Simulation summary

## GeSi7 in P-43m, -1.2% (001) biaxial strain
PBE results
lowest optical phonon at the zone centre (negative if imaginary): 114.6 cm⁻¹

## β-Ge3N4
r2SCAN+D3(BJ) results
remark: doubtful
hole mass (harmonic mean over directions): 6.225 m_e

## PbSi5Ge6 in P3m1, -1.5% axial strain in the [0001] direction
r2SCAN results
theoretical band gap: 0.00 eV

## InGaAl2N4 in Pm, -1% (001) biaxial strain
PBE results
electron effective mass: 0.22 electron masses

## Hf2ZrSiO8 in I-4m2
PBEsol results
hole mass (harmonic mean over directions): 2.743 m_e

## SmPd2Ga2 in I4/mmm, +2% (110) biaxial strain
LDA results
density of states within about 0.2 eV of the Fermi level: 2.405 states/eV per atom
spin polarisation near the Fermi level: 78.24 %
largest spin moment on one atom: 5.466 μB
energy relative to the unstrained cell: 7.354 meV/atom
mean in-plane stress, positive in tension: 3.311 GPa

## Mg2CdZnO4 in P4mm, -0.8% uniaxial strain along [110]
PBEsol results
lattice constant a: 3.098 Å
lattice constant c: 8.816 Å
density: 5.701 g/cm³
mean distance to the nearest neighbour: 2.092 Å
shortest distance from O to its first shell of neighbours: 2.030 Å
longest distance from O to its first shell of neighbours: 2.444 Å

## Ge3Si7 in Imm2, +0.8% (001) biaxial strain
GFN1-xTB (tight binding) results
remark: doubtful: the gap is so narrow that the bands may be inverted
electron effective mass: 0.25 electron masses

## SrTiO3 in R3m, +0.75% biaxial strain in the (11-20) plane
r2SCANh results
theoretical band gap: 3.35 eV
lab value: unstrained SrTiO3 (perovskite, Pm-3m): band gap = 3.25 eV (ellipsometry)

## Mg3CdO4 in Cm, 2 GPa
PBEsol results
hole mass (harmonic mean over directions): 2.260 m_e

## rutile-type RhO2, uniaxial [110] strain of +2.25%, laterally clamped
PET-OMat-S (machine-learned potential) results
energy relative to the unstrained cell: 6.431 meV/atom
uniaxial stress, positive in tension: 8.377 GPa

## GeSe, sheet
PBEsol results
lattice constant a: 3.943 Å
lattice constant b: 4.066 Å
mean distance to the nearest neighbour: 2.503 Å
height between the outermost atoms: 2.645 Å

## SnSiGe2 in Pm, -1% axial strain in the [001] direction
PBEsol results
theoretical band gap: 0.00 eV

## t-HfO2, -3% biaxial strain parallel to (110), zero out-of-plane strain
PBE results
energy relative to the unstrained cell: 31.59 meV/atom
mean in-plane stress, positive in tension: -15.91 GPa

## YFeCu in Imma, -2% (001) biaxial strain
CHGNet 0.3.0 (machine-learned potential) results
volume: 16.3 Å³ per atom

## WSe2, two-dimensional (2D) nanosheet, isotropic in-plane strain of +1%
PBE results
lowest optical phonon at the zone centre (negative if imaginary): 166.5 cm⁻¹

## Zn3CdS3Se in Amm2
r2SCAN results
volume: 21.7 Å³ per atom

## tetragonal SnO
LDA results
volume: 16.7 Å³ per atom
lab value: volume = 17.46 Å³/atom (diffraction)

## Ni2GaAs in Pmc21, +3% shear strain between [010] and [001]
PBE results
density of states within about 0.2 eV of the Fermi level: 0.376 states/eV per atom
energy relative to the unstrained cell: 3.516 meV/atom
shear stress: 2.727 GPa

## CoRh2Ni3Al6 in Pmm2
AM05 results
density of states within about 0.4 eV of the Fermi level: 0.516 states/eV per atom
spin polarisation near the Fermi level: -0.61 %
largest spin moment on one atom: 0.238 μB

## NiRu in R-3m, keeping the NiFe lattice
LDA results
magnetic moment: 0.00 μB per atom

## InGaAlSb3 in P3m1
PET-MAD-S 1.6+D3(BJ) (machine-learned potential) results
bulk modulus: 48 GPa

## PbSnS2 in R-3m, +1.5% (11-20) biaxial strain
PET-OMat-S (machine-learned potential) results
volume: 26.5 Å³ per atom

## TiTaCN in R3m
PBEsol results
volume: 10.2 Å³ per atom

## MgZnAsCl, sheet, -0.5% biaxial strain in its plane
PBEsol+D3(BJ) results
theoretical smallest direct gap: 1.163 eV

## InPS2Te2 in C2, -3% (001) biaxial strain
PBE+D3(BJ) results
remark: doubtful
hole mass (harmonic mean over directions): 0.305 m_e

## Pb2FeBiO6 in Fm-3m, 4 GPa
PBE results
density of states within about 0.2 eV of the Fermi level: 0.060 states/eV per atom
spin polarisation near the Fermi level: -71.14 %
largest spin moment on one atom: 2.575 μB

## zinc-blende AlN, keeping the GaN lattice
PBEsol results
mean electronic relative permittivity: 4.789
long-wavelength refractive index (mean over directions): 2.188
birefringence (extraordinary less ordinary index): 0.000
lab value: unstrained AlN (P63mc): refractive index = 2.11 (at 1550 nm, 300 K); unstrained AlN (zinc blende, F-43m): electronic permittivity = 4.2

## Pb3ZrTi2O9 in Pmm2, +2% (010) biaxial strain
vdW-DF-C09 results
theoretical smallest direct gap: 2.429 eV

## beta-InSe, initial space group P63/mmc
HSE06 results
theoretical band gap: 1.11 eV
lab value: band gap = 1.34 eV (12 K, photoluminescence)

## SnGeSeTe, two-dimensional (2D) nanosheet, uniaxial strain ε_yy = -1.6%, y in-plane and ⊥ shortest lattice vector
LDA results
lattice constant a: 4.179 Å
lattice constant b: 4.397 Å
mean distance to the nearest neighbour: 2.682 Å
height between the outermost atoms: 2.825 Å
shortest distance from Se to its first shell of neighbours: 2.659 Å
longest distance from Se to its first shell of neighbours: 2.683 Å

## Pb2HfTiO6 in Pmm2, -1% (001) biaxial strain
PBEsol results
longest distance from O to its first shell of neighbours: 2.316 Å
strain normal to the (001) plane: 1.645 %